First-principles data

PBEsol+D3 run on 2H-CuAlO2, (0001) biaxial strain, ε = +2.4% finished: V/N = 10.2 Å³/atom [observed: unstrained CuAlO2 (P63/mmc): volume = 9.99 Å³/atom (diffraction)]
SevenNet-l3i5+D3(BJ) (machine-learned potential) run on Zn3ScGaO6 (R3m) finished: V/N = 12.0 Å³/atom
PBEsol run on B1 LaS finished: V/N = 24.5 Å³/atom [observed: volume = 24.24 Å³/atom (diffraction)]
r2SCAN run on Li2IrIn (F-43m), at a pressure of 5 GPa finished: V/N = 14.6 Å³/atom [observed: Li2IrIn (Fm-3m) at ambient pressure: volume = 17.01 Å³/atom (diffraction)]
MEAM (force field) run on L12 PdCu3, (001) biaxial strain, ε = -1% finished: V/N = 12.0 Å³/atom [observed: unstrained PdCu3 (Pm-3m): volume = 12.56 Å³/atom (diffraction)]
PBEsol run on Ti2CS (P63/mmc) finished: V/N = 12.1 Å³/atom [observed: volume = 12.49 Å³/atom (diffraction)]
LDA run on VSeTe (P-6m2), ordered P-6m2 structure with 5% unlike-atom pairs finished: V/N = 21.7 Å³/atom
PBEsol run on CdZn3Te4 (Pm) finished: V/N = 29.5 Å³/atom